Simulation summary

Mo3Zn2O8 [No. 186] (based on the r²SCAN + U crystal structure) was studied in HSE06 with spin-orbit coupling, where its calculated band gap equals 2.91 eV. Experiment gives it a band gap of 1.75 eV (polar hexagonal A2Mo3O8 (kamiokite type), single crystal, optical transmittance).
tetragonal InAgSe2 was studied in BEEF-vdW, where its lattice constant a equals 6.282 Å and its lattice constant c equals 12.108 Å. In the lab, it shows a = 6.09 Å (298 K).